{"formula": "WP", "sg": "P63mc", "xc": "PET-MAD-S 1.6 (machine-learned potential)", "atomic volume [Å3/atom]": 16.2, "experimental value": "WP (Pnma): volume 14.39 Å³/atom (diffraction)"}
{"formula": "ordered GaP0.5As0.5", "sg": "Cm, no. 8", "case": "+1.5% (001) biaxial strain", "xc": "GFN1-xTB (tight binding)", "atomic volume [Å3/atom]": 23.6}
{"formula": "Mn6Fe3GeSi2", "sg": "P-3m1, no. 164", "case": "-1.5% (0001) biaxial strain", "xc": "DFT (PBEsol)", "lattice parameter along the a axis [Å]": 3.875, "cell parameter along the c axis [Å]": 9.731, "crystallographic density Dx [g/cm^3]": 8.213, "average nearest-neighbor distance [Å]": 2.376, "minimum distance from Mn to its nearest neighbors [Å]": 2.372, "first-shell Mn bond distance (max.) [Å]": 2.814}
{"formula": "Cd2Cs2Cl3I3", "sg": "P-4m2, no. 115", "xc": "hybrid DFT (HSE06)", "calculated smallest direct gap [eV]": 1.780}